First-principles data

monoclinic Cu₂ZnSnTe₂S₂ (C2, #5) by Boltzmann equation in r2SCAN+rVV10 -> proportion of κ_L due to wave-like phonon tunnelling at 300 K (Boltzmann equation, r2SCAN) 1.07 %, max-to-min anisotropy ratio of the phonon thermal conductivity at 300 K from r²SCAN BTE calculations 1.11, worst-direction phonon thermal conductivity k_ph at 300 K (Boltzmann transport, r2SCAN) 6.59 W/mK, r2SCAN Boltzmann-equation mean phonon linewidth relative to frequency at 300 K 1.66 %, average lattice thermal conductivity at 300 K (r2SCAN+rVV10) 7.07 W/mK
In2AlP3 (I-4m2) by Boltzmann equation in r2SCAN -> proportion of κ_L due to wave-like phonon tunnelling at 300 K (Boltzmann equation, r2SCAN) 0.24 %, max-to-min anisotropy ratio of the phonon thermal conductivity at 300 K from r²SCAN BTE calculations 1.45, worst-direction phonon thermal conductivity k_ph at 300 K (Boltzmann transport, r2SCAN) 26.49 W/mK, r2SCAN Boltzmann-equation mean phonon linewidth relative to frequency at 300 K 0.48 %, κ_l,avg (300 K, phonon BTE, r2SCAN) 34.37 W/mK
orthorhombic Mg₂PN₃ (Cmc2₁, #36) by Boltzmann equation in r2SCAN+rVV10 -> proportion of κ_L due to wave-like phonon tunnelling at 300 K (Boltzmann equation, r2SCAN) 1.41 %, max-to-min anisotropy ratio of the phonon thermal conductivity at 300 K from r²SCAN BTE calculations 1.41, worst-direction phonon thermal conductivity k_ph at 300 K (Boltzmann transport, r2SCAN) 22.89 W/mK, r2SCAN Boltzmann-equation mean phonon linewidth relative to frequency at 300 K 0.90 %, κ_l,avg (300 K, phonon BTE, r2SCAN) 28.15 W/mK
orthorhombic CsNdZnTe₃ (Cmcm, #63) by Boltzmann equation in r2SCAN -> proportion of κ_L due to wave-like phonon tunnelling at 300 K (Boltzmann equation, r2SCAN) 11.45 %, max-to-min anisotropy ratio of the phonon thermal conductivity at 300 K from r²SCAN BTE calculations 4.01, worst-direction phonon thermal conductivity k_ph at 300 K (Boltzmann transport, r2SCAN) 0.31 W/mK, mean relative phonon linewidth at 300 K (r2SCAN) 3.5 %, κ_l,avg at T = 300 K (r²SCAN) 0.744 W/mK
orthorhombic Zn₂VN₃ (Cmc2₁, #36) by Boltzmann equation in r2SCAN -> proportion of κ_L due to wave-like phonon tunnelling at 300 K (Boltzmann equation, r2SCAN) 0.67 %, max-to-min anisotropy ratio of the phonon thermal conductivity at 300 K from r²SCAN BTE calculations 1.06, worst-direction phonon thermal conductivity k_ph at 300 K (Boltzmann transport, r2SCAN) 26.92 W/mK, r2SCAN Boltzmann-equation mean phonon linewidth relative to frequency at 300 K 1.28 %, κ_l,avg at T = 300 K (r²SCAN) 27.6 W/mK
Sr3TaAs3O (Pnma) by Boltzmann equation in r2SCAN+rVV10 -> proportion of κ_L due to wave-like phonon tunnelling at 300 K (Boltzmann equation, r2SCAN) 4.44 %, max-to-min anisotropy ratio of the phonon thermal conductivity at 300 K from r²SCAN BTE calculations 1.86, worst-direction phonon thermal conductivity k_ph at 300 K (Boltzmann transport, r2SCAN) 2.31 W/mK, r2SCAN Boltzmann-equation mean phonon linewidth relative to frequency at 300 K 1.15 %, κ_l,avg (300 K, phonon BTE, r2SCAN) 3.51 W/mK
tetragonal Tl₂Hg₅Te₈ (I4̄m2, #119) by Boltzmann equation in r2SCAN+rVV10 -> proportion of κ_L due to wave-like phonon tunnelling at 300 K (Boltzmann equation, r2SCAN) 19.49 %, r2SCAN Boltzmann-equation mean phonon linewidth relative to frequency at 300 K 5.70 %
Cd4Te3S (R3m) by Boltzmann equation in r2SCAN -> proportion of κ_L due to wave-like phonon tunnelling at 300 K (Boltzmann equation, r2SCAN) 4.00 %, max-to-min anisotropy ratio of the phonon thermal conductivity at 300 K from r²SCAN BTE calculations 1.03, worst-direction phonon thermal conductivity k_ph at 300 K (Boltzmann transport, r2SCAN) 3.29 W/mK, r2SCAN Boltzmann-equation mean phonon linewidth relative to frequency at 300 K 3.10 %, κ_l,avg at T = 300 K (r²SCAN) 3.36 W/mK
tetragonal CuBe₂GaSe₄ (I4̄2m, #121) by Boltzmann equation in r2SCAN -> proportion of κ_L due to wave-like phonon tunnelling at 300 K (Boltzmann equation, r2SCAN) 0.67 %, max-to-min anisotropy ratio of the phonon thermal conductivity at 300 K from r²SCAN BTE calculations 1.16, worst-direction phonon thermal conductivity k_ph at 300 K (Boltzmann transport, r2SCAN) 15.29 W/mK, r2SCAN Boltzmann-equation mean phonon linewidth relative to frequency at 300 K 0.88 %, κ_l,avg (300 K, phonon BTE, r2SCAN) 16.93 W/mK
Sb2S3 (P21/c) by Boltzmann equation in r2SCAN+rVV10 -> proportion of κ_L due to wave-like phonon tunnelling at 300 K (Boltzmann equation, r2SCAN) 6.43 %, maximum-to-minimum directional phonon thermal conductivity ratio at 300 K from vdW-corrected r²SCAN 4.16, worst-direction phonon thermal conductivity k_ph at 300 K (Boltzmann transport, r2SCAN) 0.75 W/mK, mode-averaged phonon linewidth normalized by frequency at 300 K in r2SCAN with van der Waals corrections 1.8 %, κ_l,avg (300 K, phonon BTE, r2SCAN) 1.92 W/mK [measured: Sb2S3 (Pnma): thermal conductivity = 1.3 W/(m K) (300 K)]
SrAlSiN3 (P21) by Boltzmann equation in r2SCAN -> proportion of κ_L due to wave-like phonon tunnelling at 300 K (Boltzmann equation, r2SCAN) 1.60 %, max-to-min anisotropy ratio of the phonon thermal conductivity at 300 K from r²SCAN BTE calculations 1.16, worst-direction phonon thermal conductivity k_ph at 300 K (Boltzmann transport, r2SCAN) 16.60 W/mK, r2SCAN Boltzmann-equation mean phonon linewidth relative to frequency at 300 K 0.93 %, κ_l,avg (300 K, phonon BTE, r2SCAN) 18.32 W/mK
monoclinic In₆Se₇ (P2₁/m, #11) by Boltzmann equation in r2SCAN+rVV10 -> proportion of κ_L due to wave-like phonon tunnelling at 300 K (Boltzmann equation, r2SCAN) 42.27 %, mode-averaged phonon linewidth normalized by frequency at 300 K in r2SCAN with van der Waals corrections 5.7 %
monoclinic MnSbSe₂Cl (C2/m, #12) by Boltzmann equation in r2SCAN -> proportion of κ_L due to wave-like phonon tunnelling at 300 K (Boltzmann equation, r2SCAN) 17.86 %, mean relative phonon linewidth at 300 K (r2SCAN) 4.7 %
AgInS2 (P-4m2) by Boltzmann equation in r2SCAN -> proportion of κ_L due to wave-like phonon tunnelling at 300 K (Boltzmann equation, r2SCAN) 5.47 %, max-to-min anisotropy ratio of the phonon thermal conductivity at 300 K from r²SCAN BTE calculations 1.96, worst-direction phonon thermal conductivity k_ph at 300 K (Boltzmann transport, r2SCAN) 0.89 W/mK, r2SCAN Boltzmann-equation mean phonon linewidth relative to frequency at 300 K 3.86 %, κ_l,avg (300 K, phonon BTE, r2SCAN) 1.46 W/mK
rhombohedral Sr₂CuO₂Cl (R3̄m, #166) by Boltzmann equation in r2SCAN -> proportion of κ_L due to wave-like phonon tunnelling at 300 K (Boltzmann equation, r2SCAN) 3.00 %, max-to-min anisotropy ratio of the phonon thermal conductivity at 300 K from r²SCAN BTE calculations 1.23, worst-direction phonon thermal conductivity k_ph at 300 K (Boltzmann transport, r2SCAN) 3.97 W/mK, r2SCAN Boltzmann-equation mean phonon linewidth relative to frequency at 300 K 1.80 %, κ_l,avg at T = 300 K (r²SCAN) 4.58 W/mK
cubic Ba₆ThO₈ (Fm3̄m, #225) by Boltzmann equation in r2SCAN -> proportion of κ_L due to wave-like phonon tunnelling at 300 K (Boltzmann equation, r2SCAN) 23.64 %, max-to-min anisotropy ratio of the phonon thermal conductivity at 300 K from r²SCAN BTE calculations 1.00, minimum over directions of the r2SCAN lattice thermal conductivity (LTC) at 300 K 1.61 W/mK, r2SCAN Boltzmann-equation mean phonon linewidth relative to frequency at 300 K 7.88 %, κ_l,avg (300 K, phonon BTE, r2SCAN) 1.61 W/mK
tetragonal Zn₅TeSe₄ (I4̄m2, #119) by Boltzmann equation in r2SCAN+rVV10 -> proportion of κ_L due to wave-like phonon tunnelling at 300 K (Boltzmann equation, r2SCAN) 1.65 %, max-to-min anisotropy ratio of the phonon thermal conductivity at 300 K from r²SCAN BTE calculations 1.44, worst-direction phonon thermal conductivity k_ph at 300 K (Boltzmann transport, r2SCAN) 9.00 W/mK, mode-averaged phonon linewidth normalized by frequency at 300 K in r2SCAN with van der Waals corrections 1.1 %, κ_l,avg (300 K, phonon BTE, r2SCAN) 11.64 W/mK
orthorhombic MgZn₂Se₃ (Imm2, #44) by Boltzmann equation in r2SCAN+rVV10 -> proportion of κ_L due to wave-like phonon tunnelling at 300 K (Boltzmann equation, r2SCAN) 0.80 %, max-to-min anisotropy ratio of the phonon thermal conductivity at 300 K from r²SCAN BTE calculations 1.16, worst-direction phonon thermal conductivity k_ph at 300 K (Boltzmann transport, r2SCAN) 12.81 W/mK, r2SCAN Boltzmann-equation mean phonon linewidth relative to frequency at 300 K 0.90 %, average lattice thermal conductivity at 300 K (r2SCAN+rVV10) 13.51 W/mK [measured: MgZn2Se3 (alloy, P63mc): thermal conductivity = 2.287 W/(m K) (295 K, photopyroelectric calorimetry)]
tetragonal In₂SbP (I4̄2d, #122) by Boltzmann equation in r2SCAN+rVV10 -> proportion of κ_L due to wave-like phonon tunnelling at 300 K (Boltzmann equation, r2SCAN) 0.90 %, maximum-to-minimum directional phonon thermal conductivity ratio at 300 K from vdW-corrected r²SCAN 1.06, smallest principal value of the lattice thermal conductivity tensor at 300 K from r²SCAN with van der Waals interactions 12.81 W/mK, mode-averaged phonon linewidth normalized by frequency at 300 K in r2SCAN with van der Waals corrections 0.7 %, κ_l,avg (300 K, phonon BTE, r2SCAN) 13.32 W/mK
rhombohedral Sr₆CdZr(BO₃)₆ (R3̄, #148) by Boltzmann equation in r2SCAN -> proportion of κ_L due to wave-like phonon tunnelling at 300 K (Boltzmann equation, r2SCAN) 31.90 %, max-to-min anisotropy ratio of the phonon thermal conductivity at 300 K from r²SCAN BTE calculations 1.17, worst-direction phonon thermal conductivity k_ph at 300 K (Boltzmann transport, r2SCAN) 1.38 W/mK, r2SCAN Boltzmann-equation mean phonon linewidth relative to frequency at 300 K 4.11 %, κ_l,avg at T = 300 K (r²SCAN) 1.46 W/mK
monoclinic Rb₂TeSe₄ (C2/m, #12) by Boltzmann equation in r2SCAN+rVV10 -> proportion of κ_L due to wave-like phonon tunnelling at 300 K (Boltzmann equation, r2SCAN) 11.61 %, max-to-min anisotropy ratio of the phonon thermal conductivity at 300 K from r²SCAN BTE calculations 2.04, worst-direction phonon thermal conductivity k_ph at 300 K (Boltzmann transport, r2SCAN) 0.69 W/mK, r2SCAN Boltzmann-equation mean phonon linewidth relative to frequency at 300 K 3.50 %, κ_l,avg (300 K, phonon BTE, r2SCAN) 0.98 W/mK, average lattice thermal conductivity at 300 K for a grain size of 50 nm (r2SCAN+rVV10) 0.800 W/mK
defect chalcopyrite CoGa₂S₄ by Boltzmann equation in r2SCAN -> proportion of κ_L due to wave-like phonon tunnelling at 300 K (Boltzmann equation, r2SCAN) 0.00 %, mean relative phonon linewidth at 300 K (r2SCAN) 0.6 %
monoclinic Be₂Si₂As₃P (C2, #5) by Boltzmann equation in r2SCAN -> proportion of κ_L due to wave-like phonon tunnelling at 300 K (Boltzmann equation, r2SCAN) 0.05 %, max-to-min anisotropy ratio of the phonon thermal conductivity at 300 K from r²SCAN BTE calculations 1.07, worst-direction phonon thermal conductivity k_ph at 300 K (Boltzmann transport, r2SCAN) 87.12 W/mK, mean relative phonon linewidth at 300 K (r2SCAN) 0.3 %, κ_l,avg (300 K, phonon BTE, r2SCAN) 90.82 W/mK
RuTeSe (P213) by Boltzmann equation in r2SCAN -> proportion of κ_L due to wave-like phonon tunnelling at 300 K (Boltzmann equation, r2SCAN) 1.05 %, max-to-min anisotropy ratio of the phonon thermal conductivity at 300 K from r²SCAN BTE calculations 1.00, worst-direction phonon thermal conductivity k_ph at 300 K (Boltzmann transport, r2SCAN) 15.02 W/mK, r2SCAN Boltzmann-equation mean phonon linewidth relative to frequency at 300 K 0.21 %, κ_l,avg (300 K, phonon BTE, r2SCAN) 15.02 W/mK